Computed values

| crystal | space group | case | method | remark | result | observed |
|---|---|---|---|---|---|---|
| HfZr2N2 | C2/m | neutral missing N atom (VN), N-rich | DFT (r2SCAN) | - | energy of formation 4.0 eV | - |
| Ba4In2O | I41/amd | neutral Ba vacancy | r2SCAN+rVV10 | - | total magnetic moment difference (cell with one vacancy minus perfect cell) 0.00 μ_B | - |
| alpha-moly disilicide | I4/mmm | - | DFT (r2SCAN) | - | E_form of the lowest-energy stoichiometric antisite pair 6.02 eV | - |
| Ba2P2S6 (barium hexathiodiphosphate(IV)) | P21/c | - | r2SCAN+rVV10 | - | modulus of rigidity 15 GPa; elastic modulus 37 GPa | - |
| AgVP2Se6 | P1 | - | r2SCAN+U+rVV10 | - | largest local moment 1.91 μ_B; saturation magnetization 0.10 T; min(E_non-FM) − EFM 1 meV per magnetic atom | AgVP2Se6 (C2): saturation moment per atom = 0.15 μB (isothermal magnetization) |
| Cd4ZnO5 | R3m | - | derived from HSE06, and from the study of doping limits (r2SCAN, against HSE06's band edges) | - | width of the Fermi-level window between the doping limits 2.41 eV | - |
| ZrB12 | Fm-3m | - | DFT-PBEsol | - | bulk modulus B0 241 GPa | bulk modulus = 234 GPa (from elastic constants measured at low temperature) |
| chalcopyrite silver indium disulfide | I-42d | - | hybrid DFT (HSE06) | - | E_form of the lowest-energy stoichiometric antisite pair 1.30 eV | - |
| Sr3Ta4O12F2 | R-3m | - | DFT (r2SCAN) | - | atomic volume 14 A^3/atom | - |
| Zr4TlC3 | P63/mmc | - | DFT (r2SCAN) | - | bulk modulus B0 159 GPa | - |
| Sb4(CO4)(PO4)3 | Cm | - | vdW-DF-cx | - | ΔEf -1.7 eV atom⁻¹ | - |
| B2 YRh(221) slab | - | - | DFT (LDA) | - | surface energy per unit area 1.7 J m-2 | - |
| FePt4(121) slab | I4/m | - | RPBE | - | H adsorption energy (RPBE) -0.40 eV | - |
| Mg2Co3Si | P63/mmc | - | DFT (r2SCAN) | - | net magnetic moment μ 0.0 μB per atom | - |
| Pt2SnSi2 | P63/mmc | - | DFT (r2SCAN) | - | net magnetic moment μ 0.0 μB per atom | - |
| Ti3Ge2 | P4/mbm | - | DFT-PBEsol | - | net magnetic moment μ 0.0 μB per atom | - |
| Ni8Pd3As4 | Fm-3m | interstitial Zn atom (Zn_i) | DFT (r2SCAN) | with the framework broken | binding energy Eb of one inserted Zn atom -2.13 eV | - |
| Fe5Si | P-3m1 | - | DFT (r2SCAN) | - | atomic volume 11 A^3/atom | - |
| Ca5Sb2Te2 | C2/m | - | G0W0 with spin-orbit coupling | - | theoretical energy gap 1.3 eV | - |
| Au31InS16 | R-3m | - | B3LYP | - | theoretical band gap in the presence of spin-orbit coupling 2.46 eV; density 8.68 g cm⁻³; E_hull (compound itself excluded from the hull) 15 meV per atom | - |
| LiBiSiO4 | Pna21 | neutral missing Si atom (VSi) | DFT (r2SCAN) | - | total magnetic moment difference (cell with one vacancy minus perfect cell) 0.00 μ_B | - |
| Ba5Ru2O10 | P63/mmc | - | DFT (r2SCAN) | - | bulk modulus B0 89 GPa | - |
| Ga8As7P(110) slab | F-43m | - | DFT (r2SCAN) | - | surface energy per unit area 0.7 J m-2 | - |
| AgIn3Sb2Te2 | P-4m2 | - | derived from HSE06, and from the study of doping limits (r2SCAN, against HSE06's band edges) | - | width of the Fermi-level window between the doping limits 0.67 eV | - |